We ran LAK on Mn3Fe3Sn2 in P-6m2 and found that its magnetic moment is 2.09 μB per atom.
We ran DFT (LDA) on monoclinic ordered Sn<sub>0.5</sub>Ge<sub>0.5</sub>Te in C2/m, no. 12 (C2/m ordered phase) (remark: doubtful: it includes the strain energy of another functional's geometry) and found that its heat of formation is -0.17 eV/atom.
We ran DFT (LDA) on orthorhombic CoB in Pnma, no. 62 (under biaxial strain of -1.6% in the (001) plane) and found that its maximum first-shell B–neighbour separation r<sub>max</sub> is 2.090 Å and its strain perpendicular to the (001) plane is 1.421 %.
When tetragonal VWN<sub>2</sub>Se<sub>2</sub> in P4/mmm, no. 123 (under biaxial strain of +1.5% in the (001) plane) is calculated with DFT-PBE, the magnetic moment is 0.21 μB per atom.
We ran GFN1-xTB (tight binding) on tetragonal ordered Sn<sub>0.5</sub>Ge<sub>0.5</sub>C<sub>3</sub> in P-42m, no. 111 and found that its calculated minimum direct band gap is 1.709 eV.
When orthorhombic BaZrTe<sub>6</sub> in Amm2, no. 38 (under biaxial strain of +1.5% in the (001) plane) is calculated with PBEsol+D3(BJ), the DOS within ~0.2 eV of E<sub>F</sub> is 0.440 states/eV per atom.
When cubic ZrNi<sub>5</sub> in F-43m, no. 216 is calculated with r²SCAN+rVV10, the DOS within ~0.2 eV of E<sub>F</sub> is 1.033 states/eV per atom.
We ran DFT-HSE06 on ZnHgSSe in Pmm2 (+3% biaxial strain in the (001) plane, other dimensions held) and found that its calculated minimum direct band gap is 0.951 eV.
When beta-Si3N4 in P63/m is calculated with RPBE, the electron effective mass is 0.51 m_0. In experiments on Si3N4 (amorphous), the electron mass is 0.5 m_e (film, approximate value).
We ran TPSS on orthorhombic Ti<sub>3</sub>VSi<sub>2</sub>Ge<sub>2</sub> in Pmmm, no. 47 and found that its DOS within ~0.2 eV of E<sub>F</sub> is 0.648 states/eV per atom.
When monoclinic Pd<sub>5</sub>Cu<sub>2</sub> in C2/m, no. 12 (shear strain of +3.6% between the [100] and [010] directions) is calculated with DFT-PBE, the average nearest-neighbor distance ⟨d<sub>NN</sub>⟩ is 2.638 Å, the shortest Pd–X distance (X in the first shell) is 2.611 Å and the maximum first-shell Pd–neighbour separation r<sub>max</sub> is 2.867 Å.
We ran DFT-PBE on tetragonal MnFeNi<sub>6</sub> in P4/mmm, no. 123 (under biaxial strain of -3% in the (001) plane) and found that its calculated band gap is 0.00 eV.
When WReS3Se in P3m1 is calculated with PBE+D3(BJ), the wavenumber of the lowest-lying optical phonon at the Brillouin zone centre (negative if imaginary) is 29.90 cm⁻¹.
We ran TPSS on rhombohedral Pb<sub>2</sub>Cd<sub>2</sub>SnSe<sub>5</sub> in R3m, no. 160 and found that its direction-averaged hole mass m<sub>h</sub> (harmonic mean) is 0.265 m_0.
When B4 MgSe (under biaxial strain of +3% in the (11-20) plane) is calculated with MACE-MPA-0 (machine-learned potential), the energy difference ΔE with respect to the unstrained lattice is 11.44 meV atom⁻¹ and the direction-averaged in-plane stress σ<sub>ip</sub> (positive for tension) is 2.278 GPa.
We ran DFT (LDA) on Cu2PbO2 in C2/c (+4.5% shear strain between [100] and [010]) (remark: doubtful) and found that its direction-averaged hole mass m<sub>h</sub> (harmonic mean) is 0.821 m_0.
When 1T-TiSe<sub>2</sub> (ε<sub>biax</sub> = +1% in the (0001) plane, all other strains zero) is calculated with PBE+D3(BJ), the wavenumber of the lowest-lying optical phonon at the Brillouin zone centre (negative if imaginary) is 139.6 cm⁻¹.
When trigonal BaAg<sub>2</sub>S<sub>2</sub> in P-3m1, no. 164 is calculated with DFT-PBEsol, the cell length a is 4.311 Å, the c-axis length is 7.140 Å, the density ρ is 6.029 g/cm³ and the average nearest-neighbor distance ⟨d<sub>NN</sub>⟩ is 2.713 Å. Experimentally, it has a = 4.386, c = 7.194 Å (X-ray diffraction).
When cubic Ti<sub>2</sub>MoIr in Fm-3m, no. 225 (fixed Ti<sub>2</sub>MoAl cell) is calculated with DFT-PBEsol (remark: without LO-TO splitting), the maximum zone-center phonon frequency (no LO-TO splitting) is 254 cm⁻¹.
We ran DFT-PBE on tetragonal Cs<sub>2</sub>PbSnBr<sub>6</sub> in P4/mmm, no. 123 (under biaxial strain of -1.2% in the (110) plane) and found that its cell length a is 5.960 Å, its c-axis length is 11.77 Å, its density ρ is 4.255 g/cm³, its average nearest-neighbor distance ⟨d<sub>NN</sub>⟩ is 3.194 Å, its shortest Cs–X distance (X in the first shell) is 4.160 Å and its maximum first-shell Cs–neighbour separation r<sub>max</sub> is 4.263 Å.
We ran DFT-r2SCAN on KNi2Se2 in I4/mmm and found that its mean atomic volume is 19.9 Å^3/atom. Measurements on it find a volume of 20.49 Å³/atom (diffraction).
When an atomically thin sheet of VTe<sub>2</sub> (fixed TaTe<sub>2</sub> cell) is calculated with DFT (LDA), the magnetic moment is 0.27 μB per atom.
We ran MACE-MPA-0 (machine-learned potential) on tetragonal ordered Ge<sub>0.5</sub>Si<sub>0.5</sub>S<sub>2</sub> in I-4, no. 82 and found that its C<sub>44</sub> is 22.15 GPa, its Poisson's ratio (Voigt–Reuss–Hill average) is 0.224, its longitudinal wave velocity of the polycrystalline aggregate is 4.093 km/s, its polycrystalline shear wave velocity is 2.441 km/s and its elastic Debye temperature θ<sub>D</sub> is 277.8 K.
We ran DFT-r2SCAN on tetragonal TiNbCo<sub>6</sub> in P4/mmm, no. 123 (under biaxial strain of +0.75% in the (001) plane) and found that its DOS within ~0.2 eV of E<sub>F</sub> is 0.813 states/eV per atom, its energy difference ΔE with respect to the unstrained lattice is 1.274 meV atom⁻¹ and its direction-averaged in-plane stress σ<sub>ip</sub> (positive for tension) is 2.679 GPa.